Crystal  Symmetry  System  Method  Remark  Result  measured
Ga2AlN3  P3m1  +3% uniaxial strain along [0001], other dimensions held  rVV10  -  theoretical direct gap E_g,dir 1.728 eV  Ga2AlN3 (alloy, P63mc): band gap 4.09 eV (film, photoluminescence peak)
La4GaPS2  P2/m  on the lattice of Y4GaPS2  DFT-r2SCAN  -  λ_e-ph 0.256; electronic mean free path at T = 300 K 8.380 nm  -
intermetallic YAgNi  Imma  -  DFT (LDA)  -  DOS near E_F (about ±0.2 eV) 0.688 states/eV per atom  -
O1-NiO2  P-3m1  strained +3.6% in shear between [1-100] and [0001]  DFT (LDA)  doubtful: it relaxed to a cell whose proportions differ from the given one's by over 8%  strain energy 0.479 meV per atom; τ_shear 0.416 GPa  -
epsilon-InSe  P-6m2  under biaxial strain of +1.2% in the (0001) plane  r²SCANh  -  theoretical direct gap E_g,dir 1.044 eV  unstrained InSe (P-6m2): band gap 1.31 eV (4 K, near-band-edge photoluminescence peak)
intermetallic Ta4Pd5Pt  Cmmm  -  PET-OMat-S (machine-learned potential)  -  heat of formation -0.41 eV atom⁻¹  -
ScMoSnN (scandium molybdenum tin nitride)  P63mc  -  MS2  -  DOS near E_F (about ±0.2 eV) 0.325 states/eV per atom  -
intermetallic NbV7Ru4  Cm  -  DFT-r2SCAN  -  theoretical bandgap energy 0.00 eV  -
Ag2CaGeS4  I222  -  DFT-r2SCAN  -  cell volume per atom 21.9 Å³/atom  -
MgCdHg2Se4 (magnesium cadmium mercury selenide)  Pm  -  DFT-r2SCAN  -  heat of formation -0.67 eV atom⁻¹  -
CdSe  P42/mnm  -  DFT-HSE06  -  theoretical direct gap E_g,dir 1.651 eV  CdSe (P63mc): band gap 1.7 eV (bulk)
A15 OsNb3  Pm-3n  -  DFT (LDA)  -  DOS near E_F (about ±0.2 eV) 0.666 states/eV per atom  -
Au2CdSiS4  I-42m  -  HISS  -  hole effective mass (harmonic mean over directions) 0.445 m₀; maximum phonon frequency at Γ (simulation cell) 512.8 cm-1  -
intermetallic SnZr3  I4/mmm  -  MS-B86bl  -  DOS near E_F (about ±0.2 eV) 0.984 states/eV per atom; mean Fermi speed 3.278 10⁵ m/s  -
Mg6Hf2ZrIn3  C2/m  at 6 GPa  DFT-PBEsol  without LO-TO splitting  highest Γ-point phonon frequency 321 cm-1  -
KBaTi2O6 (potassium barium titanium oxide)  Pmm2  -  MACE-MPA-0 (machine-learned potential)  -  lowest ω_opt(Γ) (< 0 if imaginary) 30.21 cm-1  -